Relaxed structures from a DFT study of interstitial Pt in Sb2Se3 (Pnma)

They can include metastable forms and reference structures, such as a clean host or a free molecule. Learned potentials proposed many of the starting structures, and made any amorphous part.

A periodic cell (PtSb24Se36, charge +3, net moment 1 μB), relaxed in HSE06:
61
Lattice="0 0 -11.609 0 -11.9659 0 -12.0115 0 0" pbc="T T T"
Sb -4.321 -4.894 -11.273
Sb -4.321 -8.918 -11.071
Sb -4.445 -0.874 -11.114
Se -10.318 -9.334 -10.928
Se -10.463 -5.034 -10.917
Se -10.479 -0.961 -10.94
Pt -8.471 -10.968 -10.385
Se -6.726 -4.979 -10.235
Se -6.704 -8.947 -9.971
Se -6.84 -0.902 -9.972
Sb -11.593 -3.039 -9.568
Sb -11.782 -11.048 -9.527
Sb -11.519 -6.987 -9.429
Se -3.53 -6.928 -9.405
Se -3.647 -2.914 -9.437
Se -3.484 -10.942 -9.339
Se -9.548 -11.031 -8.092
Se -9.372 -7.069 -7.982
Se -9.458 -3.02 -8.025
Sb -5.618 -10.914 -7.767
Sb -5.614 -6.919 -7.755
Sb -5.675 -3.001 -7.698
Se -0.503 -5.124 -7.475
Se -0.587 -9.006 -7.26
Se -0.606 -1.046 -7.273
Se -4.458 -8.882 -6.419
Se -4.419 -4.928 -6.434
Se -4.486 -1.007 -6.428
Sb -10.202 -5.029 -6.294
Sb -10.296 -1.175 -6.163
Sb -10.29 -8.923 -6.108
Sb -1.684 -10.988 -5.418
Se -7.488 -11.004 -5.266
Sb -1.711 -6.996 -5.341
Sb -1.744 -3.004 -5.287
Se -7.528 -6.948 -5.171
Se -7.549 -3.069 -5.169
Se -11.323 -7.005 -4.356
Se -11.324 -3.073 -4.393
Se -11.394 -11.017 -4.294
Sb -6.305 -8.975 -3.99
Sb -6.301 -1.04 -4.006
Sb -6.364 -5.008 -3.757
Se -2.473 -8.968 -3.614
Se -2.487 -1.064 -3.601
Se -2.408 -5.017 -3.538
Se -8.591 -8.927 -2.482
Se -8.598 -1.062 -2.471
Se -8.542 -5.001 -2.225
Sb -0.38 -9.01 -2.032
Sb -0.384 -0.992 -1.966
Sb -0.342 -4.999 -1.823
Se -5.324 -10.941 -1.658
Se -5.401 -7.003 -1.485
Se -5.434 -2.932 -1.46
Sb -7.781 -10.973 -1.203
Se -1.588 -10.977 -0.697
Se -1.478 -7.02 -0.584
Se -1.533 -2.985 -0.586
Sb -7.721 -6.934 -0.401
Sb -7.797 -3.067 -0.443

A periodic cell (PtSb24Se36, charge +2), relaxed in HSE06:
61
Lattice="0 0 -11.609 0 -11.9659 0 -12.0115 0 0" pbc="T T T"
Sb -4.285 -8.923 -11.128
Sb -4.302 -4.949 -11.116
Sb -4.311 -0.927 -11.12
Se -11.232 -9.044 -11.038
Se -10.565 -5.017 -10.892
Se -10.545 -1.088 -10.911
Se -6.624 -8.935 -10.017
Se -6.663 -4.941 -10.017
Se -6.674 -0.963 -10.02
Sb -11.815 -3.044 -9.717
Sb -11.94 -11.152 -9.499
Sb -11.986 -6.937 -9.528
Se -3.477 -10.93 -9.331
Se -3.481 -6.943 -9.318
Se -3.473 -2.955 -9.323
Se -9.568 -11.004 -8.304
Se -9.574 -7.088 -8.341
Se -9.56 -3.046 -8.154
Sb -5.59 -10.94 -7.739
Sb -5.596 -6.886 -7.725
Sb -5.52 -2.928 -7.676
Se -0.641 -9.041 -7.331
Se -0.643 -5.107 -7.219
Se -0.65 -0.986 -7.159
Sb -10.186 -9.047 -6.646
Sb -10.214 -5.003 -6.448
Se -4.458 -8.91 -6.34
Se -4.435 -4.932 -6.334
Sb -10.208 -1.197 -6.347
Se -4.423 -0.911 -6.338
Sb -1.65 -3.078 -5.396
Se -7.565 -10.987 -5.174
Se -7.567 -6.985 -5.156
Sb -1.68 -11.025 -5.15
Se -7.537 -2.982 -5.109
Sb -1.736 -7.09 -5.012
Se -11.211 -3.079 -4.497
Se -11.216 -11.1 -4.321
Se -11.236 -6.944 -4.322
Sb -6.301 -8.984 -4.032
Sb -6.429 -4.992 -3.736
Sb -6.416 -0.987 -3.747
Se -2.361 -1.126 -3.555
Se -2.37 -4.975 -3.486
Se -2.426 -9.032 -3.187
Sb -11.008 -9.013 -2.736
Se -8.396 -8.942 -2.152
Se -8.546 -4.972 -2.132
Se -8.536 -0.95 -2.14
Sb -0.261 -1.078 -1.874
Sb -0.231 -4.952 -1.828
Se -5.413 -10.935 -1.358
Se -5.407 -6.936 -1.369
Se -5.399 -2.962 -1.447
Pt -1.048 -9.008 -1.107
Se -1.533 -3.008 -0.604
Se -1.638 -11.322 -0.53
Se -1.6 -6.685 -0.497
Sb -7.774 -2.956 -0.44
Sb -7.711 -11.033 -0.203
Sb -7.694 -6.844 -0.196

A periodic cell (PtSb24Se36, charge +1, net moment 1 μB), relaxed in HSE06:
61
Lattice="0 0 -11.609 0 -11.9659 0 -12.0115 0 0" pbc="T T T"
Sb -4.264 -8.961 -11.178
Sb -4.278 -0.994 -11.172
Sb -4.336 -4.978 -11.13
Se -10.438 -1.093 -10.97
Se -10.605 -4.919 -10.85
Se -10.097 -9.263 -10.802
Se -6.61 -8.985 -10.135
Se -6.691 -4.978 -10.071
Se -6.618 -0.999 -10.103
Sb -11.596 -11.053 -9.681
Sb -11.756 -2.92 -9.648
Se -3.452 -10.963 -9.401
Se -3.51 -6.96 -9.376
Sb -11.834 -6.736 -9.37
Se -3.485 -2.991 -9.363
Se -9.568 -7.064 -8.107
Se -9.537 -11.053 -7.983
Se -9.598 -3 -8.024
Sb -5.569 -10.941 -7.804
Sb -5.617 -6.947 -7.772
Sb -5.602 -2.955 -7.792
Se -0.667 -9.001 -7.271
Se -0.682 -4.96 -7.292
Se -0.657 -0.973 -7.199
Se -4.467 -8.933 -6.42
Se -4.507 -4.956 -6.405
Se -4.46 -0.956 -6.418
Sb -10.288 -8.992 -6.302
Sb -10.333 -4.963 -6.227
Sb -10.263 -1.096 -6.248
Sb -1.733 -11.042 -5.418
Sb -1.77 -7.016 -5.32
Sb -1.782 -2.985 -5.325
Se -7.539 -11.008 -5.186
Se -7.582 -7.03 -5.179
Se -7.577 -3.037 -5.17
Se -11.388 -3.078 -4.374
Se -11.391 -11.036 -4.285
Se -11.412 -7.013 -4.301
Sb -6.424 -9.014 -3.84
Sb -6.468 -5.027 -3.798
Sb -6.429 -1.039 -3.801
Se -2.525 -4.968 -3.579
Se -2.459 -1.045 -3.566
Se -2.533 -8.948 -3.527
Sb -0.235 -9.23 -2.368
Se -8.517 -8.999 -2.216
Se -8.58 -4.996 -2.188
Se -8.546 -1.002 -2.226
Sb -0.323 -1.108 -1.974
Sb -0.45 -4.971 -1.918
Se -5.317 -10.98 -1.529
Se -5.412 -6.977 -1.46
Se -5.399 -2.993 -1.498
Se -1.396 -11.041 -0.752
Se -1.85 -6.786 -0.722
Se -1.583 -2.95 -0.594
Sb -7.672 -10.981 -0.471
Sb -7.757 -6.99 -0.42
Sb -7.735 -2.994 -0.428
Pt -11.965 -8.068 -0.017

A periodic cell (PtSb24Se36), relaxed in HSE06:
61
Lattice="0 0 -11.609 0 -11.9659 0 -12.0115 0 0" pbc="T T T"
Sb -4.253 -8.97 -11.194
Sb -4.275 -1.007 -11.178
Sb -4.324 -4.992 -11.129
Se -10.423 -1.116 -10.99
Se -10.091 -9.297 -10.879
Se -10.613 -4.924 -10.858
Se -6.599 -8.995 -10.145
Se -6.694 -4.986 -10.067
Se -6.613 -1.014 -10.103
Sb -11.558 -11.039 -9.74
Sb -11.716 -2.922 -9.624
Se -3.455 -10.963 -9.4
Se -3.512 -6.966 -9.38
Sb -11.825 -6.747 -9.359
Se -3.479 -2.991 -9.36
Se -9.571 -7.045 -8.069
Se -9.529 -11.047 -7.989
Se -9.583 -3.007 -8.011
Sb -5.579 -10.945 -7.81
Sb -5.622 -6.95 -7.779
Sb -5.605 -2.964 -7.805
Se -0.669 -9 -7.267
Se -0.668 -4.929 -7.27
Se -0.644 -0.975 -7.202
Se -4.469 -8.944 -6.436
Se -4.498 -4.963 -6.425
Se -4.463 -0.963 -6.434
Sb -10.288 -8.997 -6.306
Sb -10.328 -4.982 -6.189
Sb -10.258 -1.081 -6.239
Sb -1.739 -11.022 -5.433
Sb -1.781 -2.968 -5.356
Sb -1.764 -6.996 -5.313
Se -7.54 -11.014 -5.166
Se -7.579 -7.033 -5.16
Se -7.568 -3.043 -5.161
Se -11.403 -3.06 -4.379
Se -11.409 -11.056 -4.302
Se -11.409 -6.996 -4.309
Sb -6.416 -9.022 -3.825
Sb -6.458 -5.033 -3.79
Sb -6.42 -1.046 -3.795
Se -2.535 -4.941 -3.585
Se -2.483 -1.032 -3.572
Se -2.519 -8.951 -3.548
Sb -0.249 -9.225 -2.322
Se -8.515 -9.009 -2.21
Se -8.571 -5.008 -2.189
Se -8.542 -1.02 -2.232
Sb -0.356 -1.107 -1.996
Sb -0.492 -4.961 -1.889
Se -5.308 -10.989 -1.536
Se -5.415 -6.978 -1.452
Se -5.397 -2.996 -1.499
Se -1.389 -11.042 -0.728
Se -1.899 -6.729 -0.695
Se -1.609 -2.923 -0.587
Sb -7.679 -10.984 -0.473
Sb -7.761 -6.999 -0.403
Sb -7.734 -2.999 -0.424
Pt -11.997 -8.033 -0.001

A periodic cell (PtSb24Se36, charge -1, net moment 1 μB), relaxed in HSE06:
61
Lattice="0 0 -11.609 0 -11.9659 0 -12.0115 0 0" pbc="T T T"
Sb -4.303 -8.948 -11.193
Sb -4.305 -4.96 -11.19
Sb -4.105 -0.974 -11.23
Se -10.514 -1.013 -11.05
Se -10.521 -9.026 -10.936
Se -10.533 -4.976 -10.942
Se -6.654 -1.016 -10.188
Se -6.633 -8.992 -10.102
Se -6.643 -4.966 -10.104
Sb -11.721 -11.024 -9.632
Sb -11.715 -2.964 -9.614
Sb -11.669 -7 -9.501
Se -3.502 -10.987 -9.386
Se -3.5 -6.971 -9.396
Se -3.535 -2.955 -9.383
Se -9.498 -11.08 -8.165
Se -9.438 -6.993 -8.154
Se -9.5 -2.925 -8.165
Sb -5.616 -10.958 -7.797
Sb -5.629 -6.95 -7.826
Sb -5.641 -2.94 -7.783
Se -0.557 -9.016 -7.432
Se -0.557 -4.952 -7.429
Se -0.617 -0.998 -7.271
Se -4.489 -8.958 -6.469
Se -4.491 -4.936 -6.472
Sb -10.204 -9.101 -6.403
Sb -10.211 -4.93 -6.387
Se -4.479 -0.968 -6.422
Sb -10.261 -1.023 -6.265
Sb -1.663 -10.919 -5.311
Sb -1.859 -6.947 -5.319
Sb -1.663 -2.981 -5.31
Se -7.54 -11.008 -5.151
Se -7.528 -7.013 -5.24
Se -7.54 -3.029 -5.138
Se -11.312 -7.001 -4.796
Se -11.272 -10.934 -4.417
Se -11.273 -3.042 -4.408
Sb -6.402 -8.988 -3.854
Sb -6.382 -5.043 -3.86
Sb -6.394 -1.031 -3.768
Se -2.324 -8.88 -3.559
Se -2.323 -5.046 -3.558
Se -2.451 -0.976 -3.613
Pt -10.399 -6.944 -2.541
Se -8.553 -8.912 -2.263
Se -8.529 -5.057 -2.262
Se -8.522 -1.006 -2.192
Sb -0.094 -8.758 -1.75
Sb -0.438 -0.953 -1.758
Sb -0.089 -5.135 -1.738
Se -5.406 -10.941 -1.5
Se -5.388 -6.981 -1.454
Se -5.399 -3.016 -1.5
Se -1.572 -6.943 -0.551
Se -1.687 -11.033 -0.527
Sb -7.796 -6.989 -0.459
Se -1.707 -2.802 -0.511
Sb -7.706 -11.067 -0.349
Sb -7.703 -2.915 -0.322

A periodic cell (PtSb24Se36, charge -2), relaxed in HSE06 with forces of up to 0.13 eV/Å left:
61
Lattice="0 0 -11.609 0 -11.9659 0 -12.0115 0 0" pbc="T T T"
Sb -4.327 -4.864 -11.309
Sb -4.337 -1.091 -11.337
Se -10.285 -1.197 -11.17
Se -10.463 -8.987 -11.123
Se -10.286 -4.868 -11.123
Sb -3.792 -8.96 -10.962
Sb -0.05 -10.761 -10.086
Se -6.446 -8.973 -10.107
Sb -0.054 -7.215 -10.054
Se -6.6 -5.01 -10.107
Se -6.604 -0.967 -10.102
Sb -11.587 -3.016 -9.93
Se -3.504 -2.98 -9.431
Se -3.44 -11.018 -9.233
Pt -1.732 -8.99 -9.19
Se -3.446 -6.908 -9.237
Se -9.653 -10.923 -8.111
Se -9.644 -7.053 -8.101
Se -9.55 -2.993 -8.046
Sb -5.666 -10.903 -7.769
Sb -5.667 -6.968 -7.763
Sb -5.6 -2.955 -7.784
Se -0.706 -5.015 -7.224
Se -0.719 -0.936 -7.207
Se -0.687 -8.975 -6.883
Sb -10.124 -8.996 -6.397
Se -4.514 -8.932 -6.389
Sb -10.296 -5.047 -6.375
Se -4.481 -4.941 -6.433
Sb -10.295 -0.981 -6.38
Se -4.478 -0.963 -6.443
Sb -1.727 -2.969 -5.386
Sb -1.78 -11.02 -5.3
Sb -1.773 -6.877 -5.295
Se -7.545 -3.014 -5.167
Se -7.514 -11.017 -5.109
Se -7.527 -6.994 -5.101
Se -11.38 -2.984 -4.364
Se -11.461 -10.99 -4.183
Se -11.441 -6.935 -4.203
Sb -6.391 -5.001 -3.782
Sb -6.366 -1.034 -3.791
Sb -6.381 -9.004 -3.748
Se -2.568 -8.946 -3.506
Se -2.488 -4.889 -3.486
Se -2.493 -1.069 -3.485
Sb -0.302 -8.951 -2.264
Se -8.479 -8.979 -2.173
Se -8.507 -4.993 -2.206
Se -8.475 -1.006 -2.203
Sb -0.261 -4.883 -2.052
Sb -0.259 -1.061 -2.081
Se -5.331 -6.943 -1.55
Se -5.333 -11.005 -1.542
Se -5.348 -2.974 -1.416
Se -1.487 -11.005 -0.789
Se -1.492 -6.898 -0.764
Se -1.487 -2.978 -0.592
Sb -7.61 -10.98 -0.364
Sb -8.028 -3.035 -0.379
Sb -7.585 -7.041 -0.344

A periodic cell (PtSb24Se36, charge -3, net moment 1 μB), relaxed in HSE06:
61
Lattice="0 0 -11.609 0 -11.9659 0 -12.0115 0 0" pbc="T T T"
Sb -4.136 -9.028 -11.218
Se -10.393 -8.969 -11.104
Se -10.364 -4.95 -11.11
Sb -4.18 -5.041 -11.066
Se -10.392 -1.046 -11.102
Sb -4.24 -1.011 -11.074
Se -6.571 -8.925 -10.281
Se -6.628 -4.969 -10.245
Se -6.655 -1.065 -10.194
Sb -0.224 -10.519 -10.141
Sb -0.459 -7.579 -10.059
Sb -11.553 -3.022 -9.965
Se -3.514 -11.006 -9.412
Se -3.482 -7.038 -9.409
Se -3.452 -3.027 -9.345
Se -9.555 -10.986 -8.099
Pt -5.531 -8.376 -8.145
Se -9.535 -7.032 -8.082
Se -9.475 -3.001 -8.106
Sb -5.519 -2.971 -7.527
Sb -5.794 -10.911 -7.41
Sb -6.793 -6.295 -7.321
Se -0.629 -4.976 -7.216
Se -0.634 -1.026 -7.19
Se -0.576 -8.985 -7.115
Sb -10.113 -9.049 -6.367
Sb -10.209 -5.027 -6.4
Se -4.433 -4.981 -6.39
Sb -10.193 -0.983 -6.426
Se -4.276 -1.051 -6.313
Se -4.353 -9.137 -6.152
Sb -1.632 -11.01 -5.367
Sb -1.66 -6.918 -5.353
Sb -1.677 -2.978 -5.337
Se -7.48 -11.005 -5.115
Se -7.418 -2.987 -5.134
Se -7.565 -7.04 -4.918
Se -11.329 -6.957 -4.264
Se -11.303 -11 -4.243
Se -11.342 -3.002 -4.204
Sb -6.261 -9.082 -3.733
Sb -6.232 -1.079 -3.734
Se -2.384 -8.978 -3.564
Sb -6.213 -4.885 -3.616
Se -2.416 -4.994 -3.481
Se -2.405 -1 -3.491
Sb -0.123 -8.961 -2.28
Se -8.487 -4.98 -2.297
Se -8.468 -0.995 -2.302
Se -8.473 -9.044 -2.241
Sb -0.17 -1.068 -2.065
Sb -0.173 -4.903 -2.026
Se -5.334 -6.968 -1.568
Se -5.439 -3.015 -1.624
Se -5.355 -11.03 -1.482
Se -1.487 -10.899 -0.829
Se -1.501 -7.037 -0.823
Se -1.438 -2.982 -0.659
Sb -7.745 -11.131 -0.455
Sb -7.674 -6.974 -0.465
Sb -7.849 -3.052 -0.428

A periodic cell (PtSb24Se36, charge -4), relaxed in HSE06:
61
Lattice="0 0 -11.609 0 -11.9659 0 -12.0115 0 0" pbc="T T T"
Se -10.335 -8.846 -11.166
Se -10.272 -5.128 -11.213
Sb -4.249 -5.17 -11.135
Se -10.44 -1.014 -11.124
Sb -4.104 -9.003 -11.042
Sb -3.738 -0.978 -10.975
Se -6.556 -9.036 -10.296
Se -6.532 -1.055 -10.305
Se -6.628 -4.949 -10.205
Sb -0.055 -11.168 -10.146
Sb -11.633 -6.946 -10.056
Sb -0.087 -2.761 -10.111
Se -3.558 -7.026 -9.387
Se -3.49 -3.045 -9.263
Se -3.647 -10.998 -9.186
Pt -1.719 -0.947 -9.248
Se -9.602 -10.998 -8.081
Se -9.565 -6.913 -8.077
Se -9.693 -2.902 -8.117
Sb -6.523 -10.347 -7.357
Sb -5.622 -2.974 -7.421
Se -0.693 -8.958 -7.253
Sb -6.283 -7.419 -7.28
Se -0.758 -4.875 -7.217
Se -0.719 -0.921 -6.924
Sb -10.273 -8.956 -6.398
Se -4.444 -8.997 -6.382
Se -4.453 -4.978 -6.369
Sb -10.327 -4.914 -6.412
Sb -10.159 -0.997 -6.373
Se -4.41 -1.069 -6.255
Sb -1.761 -6.835 -5.405
Sb -1.76 -10.769 -5.33
Sb -1.958 -2.907 -5.327
Se -7.512 -3.065 -5.132
Se -7.597 -10.93 -4.981
Se -7.596 -7.048 -5.041
Se -11.403 -6.914 -4.384
Se -11.415 -10.884 -4.25
Se -11.492 -2.938 -4.226
Sb -6.314 -1.119 -3.753
Sb -6.245 -4.993 -3.702
Sb -6.27 -9.043 -3.487
Se -2.445 -8.825 -3.474
Se -2.46 -4.994 -3.485
Se -2.511 -0.905 -3.504
Sb -0.182 -1 -2.356
Se -8.465 -5.042 -2.314
Se -8.502 -1.006 -2.27
Se -8.505 -8.948 -2.217
Sb -0.2 -8.833 -2.07
Sb -0.173 -4.98 -2.127
Se -5.359 -10.994 -1.663
Se -5.353 -3.033 -1.685
Se -5.331 -6.97 -1.531
Se -1.447 -10.852 -0.808
Se -1.448 -2.989 -0.841
Se -1.435 -6.898 -0.664
Sb -7.84 -6.934 -0.48
Sb -7.575 -2.956 -0.354
Sb -7.583 -11.105 -0.343

A periodic cell (PtSb24Se36, charge +4), relaxed in DD-RSH-CAM:
61
Lattice="0 0 -11.609 0 -11.9659 0 -12.0115 0 0" pbc="T T T"
Sb -4.337 -4.992 -11.282
Sb -4.409 -9.048 -11.097
Sb -4.437 -0.949 -11.11
Se -10.313 -9.29 -10.921
Se -10.454 -5.014 -10.924
Se -10.32 -0.739 -10.935
Pt -8.489 -10.999 -10.421
Se -6.742 -5.02 -10.231
Se -6.85 -9.079 -9.975
Se -6.853 -0.938 -9.965
Sb -11.806 -10.981 -9.478
Sb -11.497 -3.031 -9.452
Sb -11.503 -6.97 -9.445
Se -3.632 -7.045 -9.438
Se -3.645 -2.968 -9.447
Se -3.489 -10.99 -9.338
Se -9.532 -10.993 -8.08
Se -9.359 -7.028 -7.973
Se -9.357 -2.968 -7.98
Sb -5.629 -10.963 -7.745
Sb -5.673 -6.947 -7.711
Sb -5.676 -3.026 -7.703
Se -0.462 -5.004 -7.559
Se -0.588 -8.948 -7.276
Se -0.594 -1.03 -7.274
Se -4.418 -4.978 -6.461
Se -4.464 -8.903 -6.409
Se -4.467 -1.046 -6.414
Sb -10.172 -4.992 -6.281
Sb -10.279 -8.879 -6.113
Sb -10.279 -1.105 -6.127
Sb -1.682 -10.95 -5.431
Se -7.479 -11.039 -5.278
Sb -1.735 -6.954 -5.277
Sb -1.75 -2.977 -5.277
Se -7.525 -6.975 -5.173
Se -7.536 -3.097 -5.172
Se -11.31 -6.953 -4.367
Se -11.325 -3.033 -4.375
Se -11.387 -10.979 -4.298
Sb -6.276 -9.009 -4.012
Sb -6.273 -1.069 -4.011
Sb -6.347 -5.031 -3.745
Se -2.477 -8.932 -3.602
Se -2.497 -1.02 -3.602
Se -2.416 -4.983 -3.506
Se -8.616 -8.935 -2.518
Se -8.614 -1.105 -2.512
Se -8.557 -5.022 -2.256
Sb -0.368 -8.972 -1.998
Sb -0.382 -0.94 -2.004
Sb -0.319 -4.956 -1.783
Se -5.332 -10.996 -1.695
Se -5.434 -7.054 -1.495
Se -5.437 -2.976 -1.477
Sb -7.799 -11.003 -1.273
Se -1.588 -10.936 -0.682
Se -1.478 -6.986 -0.55
Se -1.495 -2.918 -0.569
Sb -7.784 -6.966 -0.448
Sb -7.802 -3.107 -0.445

A periodic cell (PtSb24Se36, charge +3, net moment 1 μB), relaxed in DD-RSH-CAM:
61
Lattice="0 0 -11.609 0 -11.9659 0 -12.0115 0 0" pbc="T T T"
Sb -4.308 -4.909 -11.272
Sb -4.316 -8.934 -11.074
Sb -4.441 -0.886 -11.119
Se -10.336 -9.32 -10.928
Se -10.468 -5.036 -10.929
Se -10.485 -0.949 -10.939
Pt -8.485 -10.968 -10.382
Se -6.713 -4.985 -10.221
Se -6.706 -8.952 -9.968
Se -6.844 -0.906 -9.979
Sb -11.601 -3.037 -9.562
Sb -11.81 -11.042 -9.52
Sb -11.522 -7.006 -9.446
Se -3.527 -6.94 -9.404
Se -3.644 -2.921 -9.438
Se -3.471 -10.954 -9.336
Se -9.558 -11.027 -8.086
Se -9.369 -7.06 -7.984
Se -9.453 -3.017 -8.024
Sb -5.624 -10.921 -7.771
Sb -5.622 -6.927 -7.753
Sb -5.681 -3.001 -7.695
Se -0.522 -5.105 -7.456
Se -0.595 -8.991 -7.263
Se -0.616 -1.044 -7.274
Se -4.455 -8.888 -6.412
Se -4.416 -4.931 -6.429
Se -4.481 -1.007 -6.42
Sb -10.209 -5.022 -6.283
Sb -10.289 -1.156 -6.171
Sb -10.277 -8.929 -6.127
Sb -1.699 -10.983 -5.399
Se -7.486 -11.014 -5.278
Sb -1.713 -6.973 -5.341
Sb -1.745 -3.007 -5.291
Se -7.523 -6.962 -5.181
Se -7.546 -3.068 -5.175
Se -11.32 -7.005 -4.35
Se -11.32 -3.06 -4.379
Se -11.39 -11.013 -4.29
Sb -6.287 -8.988 -3.999
Sb -6.282 -1.041 -4.009
Sb -6.351 -5.013 -3.765
Se -2.484 -8.962 -3.605
Se -2.497 -1.056 -3.592
Se -2.415 -5.008 -3.529
Se -8.593 -8.922 -2.489
Se -8.599 -1.067 -2.479
Se -8.543 -5.008 -2.239
Sb -0.37 -9.002 -2.037
Sb -0.379 -0.979 -1.965
Sb -0.325 -4.993 -1.823
Se -5.314 -10.947 -1.669
Se -5.398 -7.014 -1.498
Se -5.434 -2.938 -1.472
Sb -7.779 -10.973 -1.205
Se -1.581 -10.962 -0.674
Se -1.473 -7.011 -0.575
Se -1.526 -2.978 -0.577
Sb -7.727 -6.944 -0.409
Sb -7.803 -3.073 -0.443

A periodic cell (PtSb24Se36, charge +2), relaxed in DD-RSH-CAM:
61
Lattice="0 0 -11.609 0 -11.9659 0 -12.0115 0 0" pbc="T T T"
Sb -4.27 -8.921 -11.127
Sb -4.286 -4.943 -11.117
Sb -4.298 -0.925 -11.12
Se -11.239 -9.052 -11.047
Se -10.558 -5.03 -10.898
Se -10.536 -1.093 -10.916
Se -6.619 -8.928 -10.014
Se -6.651 -4.931 -10.01
Se -6.666 -0.961 -10.01
Sb -11.818 -3.051 -9.726
Sb -11.95 -11.157 -9.505
Sb -11.998 -6.943 -9.533
Se -3.468 -10.931 -9.325
Se -3.474 -6.937 -9.315
Se -3.455 -2.949 -9.316
Se -9.564 -11.021 -8.297
Se -9.572 -7.092 -8.34
Se -9.56 -3.051 -8.152
Sb -5.595 -10.935 -7.737
Sb -5.602 -6.879 -7.723
Sb -5.519 -2.922 -7.677
Se -0.66 -9.047 -7.338
Se -0.649 -5.11 -7.217
Se -0.654 -0.991 -7.163
Sb -10.193 -9.054 -6.633
Sb -10.209 -5.015 -6.444
Se -4.463 -8.9 -6.333
Se -4.438 -4.927 -6.318
Sb -10.199 -1.192 -6.344
Se -4.424 -0.9 -6.322
Sb -1.669 -3.078 -5.38
Se -7.559 -10.98 -5.18
Sb -1.697 -11.034 -5.164
Se -7.556 -6.987 -5.162
Se -7.532 -2.977 -5.119
Sb -1.749 -7.083 -5.03
Se -11.223 -3.088 -4.488
Se -11.224 -11.108 -4.314
Se -11.239 -6.949 -4.322
Sb -6.282 -8.982 -4.03
Sb -6.421 -4.986 -3.738
Sb -6.407 -0.984 -3.749
Se -2.377 -4.98 -3.476
Se -2.371 -1.127 -3.545
Se -2.428 -9.036 -3.191
Sb -11.03 -9.018 -2.726
Se -8.39 -8.934 -2.155
Se -8.553 -4.964 -2.14
Se -8.539 -0.944 -2.146
Sb -0.244 -1.079 -1.884
Sb -0.211 -4.96 -1.834
Se -5.395 -2.956 -1.456
Se -5.405 -10.929 -1.359
Se -5.398 -6.928 -1.367
Pt -1.079 -9.013 -1.099
Se -1.523 -3.013 -0.606
Se -1.646 -11.333 -0.529
Se -1.605 -6.683 -0.5
Sb -7.772 -2.951 -0.431
Sb -7.719 -11.018 -0.216
Sb -7.704 -6.849 -0.212

A periodic cell (PtSb24Se36, charge +1, net moment 1 μB), relaxed in DD-RSH-CAM:
61
Lattice="0 0 -11.609 0 -11.9659 0 -12.0115 0 0" pbc="T T T"
Sb -4.258 -8.961 -11.179
Sb -4.271 -0.993 -11.17
Sb -4.329 -4.98 -11.129
Se -10.438 -1.101 -10.981
Se -10.603 -4.927 -10.857
Se -10.089 -9.262 -10.802
Se -6.613 -8.984 -10.129
Se -6.696 -4.977 -10.064
Se -6.623 -0.998 -10.097
Sb -11.598 -11.048 -9.691
Sb -11.767 -2.925 -9.657
Se -3.442 -10.962 -9.394
Se -3.504 -6.962 -9.369
Sb -11.832 -6.749 -9.366
Se -3.478 -2.993 -9.354
Se -9.563 -7.058 -8.104
Se -9.526 -11.056 -7.987
Se -9.592 -3.004 -8.032
Sb -5.577 -10.94 -7.803
Sb -5.627 -6.945 -7.771
Sb -5.613 -2.954 -7.792
Se -0.669 -8.999 -7.277
Se -0.688 -4.96 -7.3
Se -0.662 -0.978 -7.209
Se -4.467 -8.929 -6.411
Se -4.51 -4.955 -6.397
Se -4.46 -0.955 -6.41
Sb -10.282 -9 -6.297
Sb -10.325 -4.963 -6.229
Sb -10.262 -1.095 -6.248
Sb -1.737 -11.044 -5.415
Sb -1.776 -7.011 -5.326
Sb -1.782 -2.984 -5.327
Se -7.536 -11.009 -5.196
Se -7.582 -7.033 -5.187
Se -7.577 -3.037 -5.177
Se -11.384 -3.076 -4.362
Se -11.382 -11.038 -4.282
Se -11.408 -7.015 -4.294
Sb -6.415 -9.016 -3.84
Sb -6.46 -5.028 -3.799
Sb -6.418 -1.039 -3.801
Se -2.536 -4.966 -3.577
Se -2.465 -1.042 -3.559
Se -2.527 -8.954 -3.526
Sb -0.226 -9.214 -2.363
Se -8.525 -8.998 -2.224
Se -8.589 -4.996 -2.193
Se -8.553 -0.999 -2.233
Sb -0.311 -1.102 -1.969
Sb -0.449 -4.976 -1.913
Se -5.312 -10.981 -1.536
Se -5.41 -6.976 -1.464
Se -5.394 -2.994 -1.505
Se -1.4 -11.037 -0.745
Se -1.868 -6.786 -0.727
Se -1.585 -2.944 -0.587
Sb -7.681 -10.976 -0.472
Sb -7.764 -6.992 -0.42
Sb -7.742 -2.993 -0.431
Pt -11.977 -8.066 -0.009
